formula	space group	system	functional	result	measured
ScNbO4	I-4m2	-	DFT-r2SCAN	formation enthalpy -3.33 eV atom⁻¹	-
KB4CN3	Cmcm	-	DFT-r2SCAN	bulk modulus B 94 GPa	-
OsAs₂Se	Pnnm	-	DFT-r2SCAN	bulk modulus B 120 GPa	-
Sn₂Os₈Nb₃Sc₃	Pm-3m	-	r2SCAN+rVV10	total magnetic moment per atom 0.00 Bohr magnetons per atom	-
Bi₂PbSr₂Si₃O₁₂	P-1	-	DFT-r2SCAN	volumetric mass density 5.98 g/cc; decomposition energy ΔEd (compound minus competing phases) 22 meV per atom; crystal binding energy relative to isolated atoms 5.49 eV atom⁻¹	-
SnTiRh₂	I4/mmm	-	DFT-PBEsol	volume 15.3 Å³/atom	-
BiRhO3	R-3	-	HSE06+D3	calculated lowest direct bandgap 2.45 eV; calculated band gap in the presence of spin-orbit coupling 2.14 eV; volumetric mass density 8.54 g/cc; decomposition energy ΔEd (compound minus competing phases) 101 meV per atom	BiRhO3 (Pnma): band gap = 1.3 eV (powder, diffuse reflectance)
HgRb₂F₄	Cmce	-	DD-r2SCANH with spin-orbit coupling	offset of the lowest direct gap above the band gap computed with DD-r²SCANH 0.00 eV	-
beta-MoZnO₄	-	-	r2SCAN+rVV10	modulus of rigidity 45 GPa; Young's modulus of elasticity 123 GPa	-
HfOSe	P2₁3	-	r2SCAN+rVV10	volumetric mass density 9.38 g/cc; crystal binding energy relative to isolated atoms 6.74 eV atom⁻¹	-
GaHf₂C	P6₃/mmc	-	DFT-r2SCAN	volumetric mass density 11.23 g/cc; crystal binding energy relative to isolated atoms 6.64 eV atom⁻¹; DOS(EF) 0.252 per eV per atom	-
Ga₄Si₃P₃N₁₃	P-43n	-	r2SCAN, with faces that a learned potential relaxed and DFT didn't	nanoparticle formation energy ΔEf at a size of 5 nm, using slab models relaxed only with a machine-learned interatomic potential -0.563 eV atom⁻¹	-
Al₇Ga₈Ag₁₆PrSe₃₂	P-4	-	HSEsol	formation enthalpy -0.68 eV atom⁻¹	-
CuScSb	P6₃mc	(10-13) slab	DFT-PBEsol	surface energy per unit area 1.20 J m⁻²	-
CuTi₅Sb₃	P6₃/mcm	-	DFT-r2SCAN	volumetric mass density 7.05 g/cc; decomposition energy ΔEd (compound minus competing phases) -33 meV per atom; crystal binding energy relative to isolated atoms 4.43 eV atom⁻¹; DOS(EF) 0.53 per eV per atom	-
Cu₄S₃	R-3m	-	DFT-PBEsol	volume 15.4 Å³/atom	-